Computed values

| Formula | Space group | Case | Theory | Remark | Result | measured |
|---|---|---|---|---|---|---|
| ordered W₀.₂₅Mo₀.₇₅S₂ | Pmm2, #25 | biaxial ε∥ = +0.75%, (010) plane | HSE06@PBE | - | calculated smallest valence-to-conduction band gap at the same k-point 1.981 eV | - |
| TiO₂ | P4₂/mnm, #136 | constrained to the GeO₂ lattice | PBE0 | - | calculated smallest valence-to-conduction band gap at the same k-point 4.401 eV | unstrained TiO2 (rutile, P42/mnm): smallest direct gap = 3.2 eV |
| Pt₆GeSi₂ | P31m, #157 | biaxial ε∥ = +0.75%, (0001) plane | WC | doubtful: the cell's symmetry or starting geometry may have kept it from a lower structure | D(E) averaged from about 0.2 eV below to about 0.2 eV above EF 0.181 states/eV per atom | - |
| ferroelectric TaLiO₃ | R3c, #161 | -1.6% [0001] uniaxial strain | r2SCAN+SOC | - | mean atomic volume 10.4 Å^3/atom | unstrained TaLiO3 (R3c): volume = 10.57 Å³/atom (293 K, diffraction) |
| Mo₂W₂S₃Se₅ | P3m1, #156 | - | GFN1-xTB (tight binding) | - | mean atomic volume 18.4 Å^3/atom | - |
| Ge3Sn | P3m1 | - | PBE | - | mean atomic volume 26.9 Å^3/atom | - |
| Sc₂SnSe₄ | - | nanosheet | HSE06 | doubtful | ionization potential 5.52 eV | - |
| wurtzite GaAs | - | - | PET-MAD-S 1.6 (machine-learned potential) | - | minimum optical phonon frequency ω_min at the Γ point (imaginary modes negative) 63.28 cm-1 | - |
| Mg2ZnO3 | P-3m1 | -0.8% biaxial strain in the (0001) plane | GW (G₀W₀@PBE) | - | calculated VBM–CBM gap 5.14 eV | - |
| SiO2 | Pna21 | +3.6% uniaxial strain along [010] | PBEsol | doubtful | length of lattice vector b 7.323 Å | - |
| Ag2AuIn3Sn2 | Pm | - | WC | doubtful: it includes the strain energy of another functional's geometry | heat of formation -0.05 eV per atom | - |
| Mn6O | P-31m | +0.5% uniaxial strain along [0001] | PBEsol | - | avg. transverse strain εT -0.193 % | - |
| ordered Mg₀.₅Zn₀.₅O | R3̄m, #166 | +1.5% [112̄0] uniaxial strain | r2SCAN | - | mean atomic volume 9.6 Å^3/atom | - |
| RuZrSr₂O₆ | C2/m, #12 | -2.4% [001] uniaxial strain, lateral dimensions fixed | PBE | - | average nearest-neighbor distance ⟨dNN⟩ 2.101 Å; shortest O–X distance (X in the first shell) 1.977 Å; longest O bond length in the first coordination shell 2.087 Å | - |
| GaAuSeTe | P3m1, #156 | P = 2 GPa | PBE | - | D(E) averaged from about 0.2 eV below to about 0.2 eV above EF 0.213 states/eV per atom; average Fermi velocity 2.863 10⁵ m/s | - |
| WKO₃ | Pm3̄m, #221 | - | r2SCAN | - | heat of formation -2.33 eV per atom | - |